Simulation summary

| compound | symmetry | case | functional | calculated lowest direct bandgap [eV] | experiment |
|---|---|---|---|---|---|
| LiSbS2 | #166 | on the lattice of LiSbSe2 | GW (G0W0@PBE) | 1.596 | - |
| GaInO3 | #148 | +3.6% biaxial strain in the (0001) plane | HSE06@PBE | 2.512 | unstrained GaInO3 (β-Ga2O3 type, C2/m): band gap = 3.3 eV (approximate) |
| GeSi3O8 | Cmmm | -1.6% biaxial strain in the (001) plane | TPSS | 3.976 | - |
| GaScN2 | #33 | on the lattice of ScAlN2 | HSE06 | 4.474 | - |
| ZrTiO4 | P2/c | - | HSE06 | 4.410 | ZrTiO4 (alloy, Pbcn): band gap = 3.65 eV (diffuse reflectance at room temperature) |
| Cs2ZrBr3I3 | R3m | +3% biaxial strain in the (0001) plane, other dimensions held | HSE06@PBE | 3.425 | - |
| ZrLi4S3O | #36 | -1.6% uniaxial strain along [100] | HSE06@PBE | 3.896 | - |
| CaSrO2 | #187 | -1% uniaxial strain along [1-100] | WC | 3.352 | - |
| Sr3Hf2ZrO9 | P4/mmm | +3% biaxial strain in the (001) plane | HSE06@PBE | 5.489 | - |
| arsenic(III) selenide | - | atomically thin sheet | PBE0@PBE | 1.948 | - |
| body-centered tetragonal carbon | - | - | GW (G0W0@PBE) | 6.068 | C (diamond): smallest direct gap = 7.3 eV (E0' transition) |
| caesium chloride | #225 | on the lattice of RbCl | PBEsol | 5.009 | unstrained CsCl (Pm-3m): band gap = 8.2 eV |
| Al4Te2SeS | #156 | +3% biaxial strain in the (0001) plane, other dimensions held | GW (G0W0@PBEsol) | 1.663 | - |
| TiSnO3 | #38 | on the lattice of GeTiO3 | PBEsol | 1.810 | - |
| Ge3Si3N8 | #6 | +1% uniaxial strain along [100], other dimensions held | HSE06@PBE | 4.546 | - |
| strontium zinc tungstate | #14 | +1% biaxial strain in the (001) plane | HSE06@PBE | 5.135 | - |
| Al3Ga5Se8 | #156 | +2% biaxial strain in the (0001) plane | HSE06@PBE | 1.472 | - |
| GeSi5N8 | #166 | -1.5% biaxial strain in the (0001) plane | HSE06@PBE | 3.927 | - |
| double perovskite NbScBa2O6 | #225 | - | PBE | 2.720 | - |
| AlInO3 | #161 | - | GW (G0W0@PBE) | 4.159 | - |
| Ti2CaSrO6 | #121 | -2.4% biaxial strain in the (001) plane | HSE06 | 3.775 | - |
| LaH2F | #191 | - | r²SCAN | 2.821 | - |
| WMoSe3Te | - | sheet, +0.75% uniaxial strain in its plane, at right angles to a shortest lattice vector | r²SCAN | 1.381 | - |
| Au4LaCsO8 | #82 | - | HSE06@PBE | 3.158 | - |